With DFT-LDA, we obtain for NbNi3 (Pm-3m, cubic) (remark: without LO-TO splitting) a highest-frequency Γ mode without LO–TO splitting of 253 cm-1.
Calculations on TlLaF4 (P4/mmm, tetragonal) with AM05 yield a mean atomic volume of 18.4 A^3/atom.
With DFT (PBEsol), we obtain for CsKTl2O2 (Cm) a calculated band gap Eg of 1.29 eV.
With HSE06 hybrid DFT, we obtain for KInSe2 (P-3m1, trigonal) (on the lattice of KScSe2) a calculated direct band gap of 2.323 eV. Experiment gives KInSe2 (C2/c) an optical gap of 2.71 eV (at an unstated temperature, from a Tauc plot of absorption, on a film).
With r2SCAN meta-GGA, we obtain for Sn2GePb9 (P3m1, trigonal) an E_f of 0.21 eV per atom.
Calculations on LaCo2In2B (P4/mmm, tetragonal) with vdW-DF-cx yield a net magnetization of 0.24 Bohr magnetons per atom.
With optB86b-vdW, we obtain for Pt2Ag2Zn (I4/mmm, tetragonal) a mean atomic volume of 15.6 A^3/atom.
With DFT-LDA, we obtain for Rb2BaSn2Te4 (C2/m) (remark: doubtful: it includes the strain energy of another functional's geometry) an E_f of -0.86 eV per atom.
Calculations on ZrSnS4 (P-3m1) (2 + 2 superlattice) with PET-OMat-S+D3(BJ) (machine-learned potential) yield a mean atomic volume of 22.2 A^3/atom.
Calculations on MgHgSeTe (Cm) with DFT (PBEsol) yield an elastic Debye temperature θD of 154.0 K.
Calculations on Rh2PdAl (I4/mmm) with PET-MAD-S 1.6 (machine-learned potential) yield a lowest Γ-point phonon frequency excluding acoustic modes (imaginary reported as negative) of 148.4 cm-1.
With PET-OMat-S (machine-learned potential), we obtain for Sc4Mo2AsTe (Cmmm, orthorhombic) (remark: doubtful: it relaxed to a cell whose proportions differ from the given one's by over 8%) a lowest Γ-point phonon frequency excluding acoustic modes (imaginary reported as negative) of -103.6 cm-1.
With MACE-MPA-0 (machine-learned potential), we obtain for VB2 (R-3m) (on the lattice of CrB2) (remark: without LO-TO splitting) a highest-frequency Γ mode without LO–TO splitting of 984 cm-1.
With HSE06 hybrid DFT, we obtain for Sc6Sn2N (P-3m1) a calculated band gap Eg of 0.00 eV.
With PET-OMat-S (machine-learned potential), we obtain for 4H-ZnS (+3.6% biaxial strain in the (0001) plane) a strain energy of 22.55 meV atom⁻¹ and a mean in-plane stress (negative in compression) of 4.651 GPa.
Calculations on BaSbAsO6 (P312, trigonal) with DFT-LDA yield a static dielectric constant κ of 10.3.
Calculations on ScBiS3 (R3c, rhombohedral) with r²SCAN+D3(BJ)-ATM (remark: doubtful: it includes the strain energy of another functional's geometry) yield an E_f of -1.37 eV per atom.
Calculations on PbGe8C (R3m, rhombohedral) with DFT (PBEsol) (remark: without LO-TO splitting) yield a highest-frequency Γ mode without LO–TO splitting of 597 cm-1.
With DFT (PBEsol), we obtain for cubic LaFeO3 (remark: doubtful) a lowest Γ-point phonon frequency excluding acoustic modes (imaginary reported as negative) of 110.9 cm-1.
With HSE06 hybrid DFT, we obtain for ZrAl2Ga (P4/mmm, tetragonal) (on the lattice of ZrZn2Ga) a D(E) averaged from about 0.2 eV below to about 0.2 eV above EF of 0.393 states/eV per atom and a mean magnitude of the group velocity on the Fermi surface of 7.822 10⁵ m/s.
Calculations on La2Al3Ga (Pmm2) with r2SCAN meta-GGA (remark: doubtful) yield a D(E) averaged from about 0.2 eV below to about 0.2 eV above EF of 0.553 states/eV per atom.
With HSE06 hybrid DFT, we obtain for ScHfCuZn (P4mm) (remark: doubtful: it includes the strain energy of another functional's geometry) an E_f of -0.20 eV per atom.
With EAM (force field), we obtain for WPtAg (P4/nmm, tetragonal) (+1.2% biaxial strain in the (001) plane) (remark: without LO-TO splitting) a highest-frequency Γ mode without LO–TO splitting of 174 cm-1.
With HSE06 hybrid DFT, we obtain for Cd4HgS5 (I-4m2, tetragonal) a calculated band gap Eg of 1.68 eV.
Calculations on Ca2ScTaO6 (R-3, rhombohedral) with DFT-LDA yield a calculated direct band gap of 3.640 eV.
Calculations on IrCoCuAl3 (P4mm, tetragonal) with HSE06 hybrid DFT yield a mean atomic volume of 12.7 A^3/atom.
Calculations on HfSeH2 (R-3m, rhombohedral) (-1% biaxial strain in the (0001) plane) with MACE-MPA-0+D3(BJ) (machine-learned potential) yield a lowest Γ-point phonon frequency excluding acoustic modes (imaginary reported as negative) of 50.23 cm-1.
With r2SCAN meta-GGA, we obtain for MgAgAuGeS4 (I-4, tetragonal) (remark: doubtful) a ⟨ε∞⟩ of 6.632 and a n∞ (orientational average) of 2.575.
With DFT (PBEsol), we obtain for V5Ir (Cmmm, orthorhombic) a bulk elastic modulus of 238 GPa.
With DFT (PBEsol), we obtain for CdAg6Al (P4/mmm) (remark: without LO-TO splitting) a highest-frequency Γ mode without LO–TO splitting of 206 cm-1.
Calculations on B2 RuSi (+1.12% shear strain between [110] and [001]) with PET-OMAD-S (machine-learned potential) (remark: without LO-TO splitting) yield a highest-frequency Γ mode without LO–TO splitting of 254 cm-1.
Calculations on W4AlC2As (P-6m2) with MACE-MPA-0 (machine-learned potential) yield an E_f of -0.01 eV per atom.